First-principles data

Formula; Symmetry; System; Theory; Remark; Highest zone-center phonon frequency [cm-1]; experimental value
Ga2PAs; P-4m2; on the lattice of In2PAs; PET-OMAD-S (machine-learned potential); without LO-TO splitting; 261; -
L10 TiGa; P4/mmm; -; PBE; without LO-TO splitting; 276; -
wurtzite GaAs; P63mc; -0.75% uniaxial strain along [0001]; PBEsol; without LO-TO splitting; 270; GaAs (P63mc): highest zone-centre phonon 267 cm⁻¹ (nanostructure, Raman scattering at room temperature)
MgCdSe2; P3m1, no. 156; -; PET-OMat-S (machine-learned potential); without LO-TO splitting; 262; -